compound; space group; case; method; remark; result; experiment
TaNbWMo; P4mm; (110) surface, 4.5 Å film; r2SCAN+SOC; -; density of states within about 0.2 eV of the Fermi level 1.295 states/eV per atom; -
Hf3ZrSe12; Cm; -; HSE06+D3; -; volume 23.9 Å³ per atom; -
ordered ZnS0.25Se0.75; Cm; neutral V_Se defect (site 3 of 3), 32-atom cell, chemical potentials of the pure elements; r2SCAN+rVV10; -; formation energy 3.87 eV; -
Ag3PdAu2Sn8; Pm; -; PET-MAD-S 1.6 (machine-learned potential); -; volume 23.5 Å³ per atom; -
Sr2MnRh4Sb3; P-4m2; -; r²SCAN; not the ground state; formation energy -0.74 eV per atom; -
FrLiMgTe2; I-4m2; -; r2SCAN+D3(BJ)-ATM; -; formation energy -1.26 eV per atom; -
In2AsSb; P1; Ga substituting for In (site 2 of 4), 1 in 16; r²SCAN; -; "lattice constant a 4.453 Å; lattice constant b 7.727 Å; lattice constant c 7.735 Å; mean distance from the doped site to its 4 nearest neighbours 2.622 Å; change in volume per atom -1.249 %"; -
(100)-oriented WRu3 surface; I4/mmm; 9.5 Å thick; AM05; doubtful: it includes the strain energy of another functional's geometry; surface energy 3.59 J/m²; -
1T-TiS2; -; Rh_Ti defect, 1 out of 9; HSE06+D3(BJ); doubtful: it includes the strain energy of another functional's geometry; substitution energy 3.22 eV; -
Pb8S4Se3Te; P-1; neutral Te-on-Pb antisite (site 1 of 4), 32-atom cell, from the pure elements; rSCAN; doubtful: it includes the strain energy of another functional's geometry; formation energy 2.29 eV; -
(010)-oriented Pb3CdSeTe3 surface; Cm; 4.4 Å thick; HSE06; -; computed band gap 2.26 eV; -
orthorhombic GeSe; -; -; HSE06; -; computed band gap 1.40 eV; band gap = 1.14 eV (orthorhombic, single crystal)
(0001)-oriented Li2ZnSi surface; P6_3/mmc; 8.1 Å thick; HSE06; -; computed band gap 0.00 eV; -
GaAl6P2As5; Imm2; neutral As vacancy (site 1 of 5), 28-atom cell; GGA-PBEsol; -; "computed widest gap near the Fermi level 0.624 eV; computed gap between filled and empty levels 0.000 eV"; -
(10-10)-oriented Ca2PdAl3 surface; P6_3/mmc; 14.5 Å thick; HSE03; doubtful: it includes the strain energy of another functional's geometry; surface energy 0.83 J/m²; -
(100)-oriented Sc5Bi surface; Cmmm; 6.7 Å thick; r²SCAN; -; "mean distance to the nearest neighbour 3.101 Å; distance between the film's outermost nuclei 4.497 Å; shortest distance between two atoms 3.036 Å"; -